Calculated properties

Crystal, Space group, Case, Method, Remark, Result, expt.
ScZr2C3, I4/mmm, biaxially strained by +1.5% in the (110) plane, LDA, -, volume 12.6 Å³ per atom, -
gold (Au), -, biaxially strained by -0.8% in the (001) plane, LDA, -, volume 16.8 Å³ per atom, unstrained Au (Fm-3m): volume = 16.96 Å³/atom (diffraction)
MgZnSi2O6, R3, -, r2SCAN, without LO-TO splitting, top optical phonon 795 cm⁻¹, -
MgCu2HfO4, P-6m2, -, PET-OMat-S (machine-learned potential), without LO-TO splitting, top optical phonon 521 cm⁻¹, -